Simulation summary

r2SCAN+rVV10 gives ordered PbSnSe<sub>1.5</sub>S<sub>0.5</sub> in No. 139 an enthalpy of formation of -0.6 eV/atom. r2SCAN+rVV10 gives TiTa2NbC4 in P2/m (remark: doubtful: it includes the strain energy of another functional's geometry) an enthalpy of formation of -0.8 eV/atom. SevenNet-0+D3(BJ) (machine-learned potential) predicts that GaSbSe<sub>2</sub>Te in No. 160 has an enthalpy of formation of -0.3 eV/atom. PBEsol gives Zr3TiS8 in P-43m an enthalpy of formation of -1.3 eV/atom. PBE+D3 gives Ga4TeSe2S in P3m1 (remark: doubtful: it includes the strain energy of another functional's geometry) an enthalpy of formation of -0.5 eV/atom. rev-vdW-DF2 gives Ga2NCl in Pmn21 an enthalpy of formation of -0.4 eV/atom. LDA predicts that cubic BaTiO<sub>3</sub> in No. 221 (starting from the Pm-3m structure) has an enthalpy of formation of -3.8 eV/atom. When BaTiO3 (P4mm) is measured, the formation enthalpy is -1660 kJ/mol (298 K, Barin's thermochemical tables). PBEsol predicts that LaGeNO<sub>2</sub> in No. 24 has an enthalpy of formation of -1.9 eV/atom. r2SCAN gives BaCd in Pm-3m an enthalpy of formation of -0.4 eV/atom. rev-vdW-DF2 predicts that Ga<sub>3</sub>B<sub>3</sub>N<sub>5</sub>P in No. 156 has an enthalpy of formation of 0.1 eV/atom. MACE-MPA-0 (machine-learned potential) gives In<sub>2</sub>GaAs<sub>2</sub>Sb in No. 164 an enthalpy of formation of 0.0 eV/atom. SevenNet-l3i5 (machine-learned potential) gives Ta<sub>2</sub>Cr<sub>2</sub>TiC<sub>5</sub> in No. 139 an enthalpy of formation of -0.3 eV/atom. PET-MAD-S 1.6 (machine-learned potential) gives LiCaInF6 in P-31c an enthalpy of formation of -3.4 eV/atom. r2SCAN gives tetragonal strontium hafnium ruthenium oxide Sr2HfRuO6 in P4/mmm, no. 123 an enthalpy of formation of -2.8 eV/atom. revPBE gives CSiO<sub>4</sub> in No. 5 (remark: doubtful: it includes the strain energy of another functional's geometry) an enthalpy of formation of -1.6 eV/atom. PBE predicts that Ni2SbBr in P-4m2 has an enthalpy of formation of 0.1 eV/atom. PET-OMat-S (machine-learned potential) gives IrCoNiAl in No. 216 an enthalpy of formation of -0.3 eV/atom. SevenNet-l3i5 (machine-learned potential) gives Sn<sub>3</sub>ZnO<sub>4</sub> in No. 221 an enthalpy of formation of -0.8 eV/atom. PBEsol gives ordered LiCl<sub>0.75</sub>Br<sub>0.25</sub> in No. 12 an enthalpy of formation of -1.8 eV/atom. PBE predicts that CoNi<sub>2</sub>Cu<sub>2</sub> in No. 139 has an enthalpy of formation of 0.1 eV/atom. r2SCAN gives ScAlSiO in No. 166 an enthalpy of formation of -1.6 eV/atom. PBE predicts that PbSrSn<sub>2</sub>O<sub>6</sub> in No. 123 has an enthalpy of formation of -1.7 eV/atom. LDA gives Co<sub>5</sub>Pd in No. 8 (spin-polarized, FM) (remark: doubtful: it includes the strain energy of another functional's geometry) an enthalpy of formation of 0.1 eV/atom. PET-OMat-S (machine-learned potential) gives CuFeSe<sub>2</sub> in No. 156 an enthalpy of formation of -0.1 eV/atom.